First-principles data

## Ag₂BaGeS₄ [I4̄2m]
r2SCANh results
volume: 23.7 Å3/atom
expt.: volume 23.36 Å³/atom (diffraction)

## WHoO₄Br [P1̄]
DFT-r2SCAN results
shear modulus μ: 26 GPa
elastic modulus: 69 GPa

## Cd(SH)Br [P63mc], (10-11) surface
r2SCAN+rVV10 results
remark: may be polar
surface energy: 0.72 J/m^2

## HfAg₂I₆ [Fdd2]
r2SCAN+rVV10 results
bulk modulus: 21 GPa